Calculated properties

Task: estimate the BEEF-vdW result for CuGa2Ti (Cmcm).
Answer: density of states within about 0.2 eV of the Fermi level 0.691 states/eV per atom

As measured, unstrained Al2O4Sr (P21) has an optical gap of 6.5 eV (onset of fundamental absorption in VUV spectra).
Q: What does HSE give for alpha-Al2O4Sr (-1.5% isotropic strain within the (100) plane)?
A: The theoretical smallest direct gap is 6.111 eV.

Q: What does WC give for Ag2AsF5O (Imm2) (remark: doubtful)?
A: The hole mass (harmonic mean over directions) is 8.997 m_e.

Task: estimate the GGA-PBEsol result for GeO6ScTa (P4_2nm).
Answer: energy of formation -2.74 eV/atom

In the lab, CdS (P63mc) shows a formation enthalpy of -144 kJ/mol, or -0.746 eV/atom (298 K).
Task: estimate the r2SCAN+D3(BJ) result for CdS (P4_2/mnm) (remark: doubtful: it includes the strain energy of another functional's geometry).
Answer: energy of formation -0.80 eV/atom

Q: What does GGA-PBEsol give for AgScSeTe (R3m)?
A: The shear modulus (Hill average) is 11.91 GPa, the Young's modulus (Hill average) is 33.34 GPa, the elastic constant C11 is 95.03 GPa, the elastic constant C12 is 60.17 GPa and the elastic constant C13 is 43.04 GPa.

Task: estimate the r²SCAN result for C3Si2Sn7 (P3m1) (P = 2 GPa).
Answer: lattice constant a 3.281 Å, lattice constant c 26.59 Å, density 6.185 g/cm³, mean distance to the nearest neighbour 2.341 Å, shortest distance from Sn to its first shell of neighbours 2.092 Å and longest distance from Sn to its first shell of neighbours 3.703 Å

Task: estimate the r²SCAN result for As4ReRh3 (Pm) (+1% isotropic strain within the (001) plane).
Answer: density of states within about 0.2 eV of the Fermi level 0.536 states/eV per atom, energy relative to the unstrained cell 2.736 meV/atom and mean in-plane stress, positive in tension 2.599 GPa